Calculations on DyAgTe2 [P-421m] with r²SCAN yield a bulk modulus of 46 GPa.

With r²SCANh, we obtain for Ga2SiTe [I-42d] a calculated band gap of 1.5 eV.

With r²SCAN+rVV10, we obtain for Cu2Ga2TeSe3 [C2] a net moment of 0.0 μB/atom.

Calculations on PtCr2O8 [C2/m] (scheme: MBD-FI, parts: layers) with HSE06+MBD-FI (on r²SCAN+rVV10's structures) yield an exfoliation energy in HSE06+MBD-FI of 14.8 meV/Å².

With r²SCAN+U, we obtain for ZnFeTi(PO4)3 [R3c] a bulk modulus of 146 GPa.

With HSE06, we obtain for Tb3GaS2 [C2/m] an energy of formation of -1.7 eV/atom.

With r²SCAN, we obtain for a neutral N vacancy in Mg3BN3 [P4/mmm] a change of the net moment by a vacancy of 0.00 μB.

With r²SCAN, we obtain for the (150) surface of Mo2Ni6P3 [Pmmn] (no spin) a work function of 4.7 eV.

Calculations on Ca35AuN12Te18 [P1] with r²SCAN+rVV10 yield a density of 4.17 g/cm³, an energy above competing phases of 37 meV/atom and a cohesive energy of 4.31 eV/atom.

Calculations on the CoSn(10-10) surface [P63/mmc] with r²SCAN yield a surface energy of 1.3 J/m2.

With HISS, we obtain for AgAsS2 [R-3] a calculated band gap by HISS of 2.72 eV and a calculated excess of the least direct gap over the band gap by HISS of 0.16 eV. Experimentally, AgAsS2 (C2/c) has a band gap of 1.95 eV (powder, diffuse reflectance absorption edge).

With r²SCAN+rVV10, we obtain for the TlPb3Se4(010) surface [Cmmm] a surface energy of 0.4 J/m2.

With HSEsol, we obtain for HgCd2Se2S [Cmc21] a net moment of 0.0 μB/atom.

Calculations on Y6In2O [P-3m1] with r²SCAN yield a shear modulus of 41 GPa and a Young's modulus of 101 GPa.

With r²SCAN, we obtain for PbSn3O5 [P21] a volume of 17 Å³/atom.

Calculations on BaSm4Si3O12Se [P-6] with r²SCAN yield a shear modulus of 56 GPa and a Young's modulus of 145 GPa.